DFT results

Compound  Symmetry  experimental value  Method  Reuss bulk modulus at 300 K by a learned potential [GPa]
calcite-type AlBO3  -  bulk modulus = 207.2 GPa (synchrotron powder XRD in a diamond anvil cell at room temperature)  a learned potential, Reuss's bound at 300 K, on a structure that the potential relaxed and DFT didn't  218.2
Eu3InO  Pm-3m  -  a learned potential, Reuss's bound at 300 K, on a structure that the potential relaxed and DFT didn't  41.9